| crystal | space group | experiment | method | result |
|---|---|---|---|---|
| Ni2SiO4 | Fd-3m | highest zone-centre phonon 849 cm⁻¹ (spinel, Raman) | harmonic phonons (r2SCAN, with PBEsol+U's Born charges) | r2SCAN-calculated lowest optical vibrational frequency at Γ (minus sign for imaginary modes) 170 cm⁻¹; highest Γ-point phonon frequency without LO-TO splitting (r2SCAN) 831 cm⁻¹; ω_min at cell-doubling q-points (r2SCAN, negative if imaginary) 140 cm⁻¹; phonon ω_min (r2SCAN, negative if imaginary, else 0) 0 cm⁻¹; max. phonon freq. (r2SCAN) 933 cm⁻¹; mode-averaged phonon frequency ω_avg from the r2SCAN meta-GGA 436 cm⁻¹ |
| SbTe2 | P-3m1 | - | r2SCAN+D4 | E_form 0.0 eV per atom |